Calculated properties

- GeO₂ in Pna2₁: DFT-HSE06 theoretical band gap 5.7 eV; vs experimental value: GeO2 (rutile, P42/mnm): band gap = 4.68 eV (10 K, optical absorption)
- Al₅P₂As₃ in C2: M06-SX theoretical band gap 2.2 eV
- Ti₃HfAl₈ in P3m1: DFT-HSE06 theoretical band gap 0.0 eV
- MgCdZn2Se4 in I-42m: DFT-PBEsol theoretical band gap 1.3 eV
- CuAu-ordered GaAlN₂: DD-r2SCANH theoretical band gap 4.8 eV
- Al3AsSb2 in P3m1: DFT-r2SCAN theoretical band gap 0.8 eV
- WO3 in P-421m, +1.5% biaxial strain in the (001) plane, other dimensions held: DFT (LDA) theoretical band gap 1.4 eV; vs experimental value: unstrained WO3 (phase not stated): band gap = 2.6 eV (direct)
- Cd₃SnSe₄ in I-42m: HSEsol theoretical band gap 1.5 eV
- Mg₂HfTiN₄ in P2/m, +1% uniaxial strain along [001]: DFT-PBEsol theoretical band gap 0.6 eV
- WMo₂O₈ in P-3m1, -1.5% biaxial strain in the (0001) plane: BEEF-vdW theoretical band gap 0.0 eV
- B1 InN, -3% uniaxial strain along [110]: DFT-HSE06 theoretical band gap 1.0 eV; vs experimental value: unstrained InN (P63mc): band gap = 0.67 eV
- ZrSn₃S₇Se in P3m1: mTASK theoretical band gap 1.6 eV
- ZrTiNSe in P-6m2: DFT-HSE06 theoretical band gap 0.0 eV
- Rb₃SbSe₄ in I-43m: GW (G0W0@PBE) theoretical band gap 3.2 eV
- In₂BiSbS₆ in Pmn2₁: RS-DDH theoretical band gap 2.3 eV
- RuIr₂Cu in P4/mmm: DFT-HSE06 theoretical band gap 0.0 eV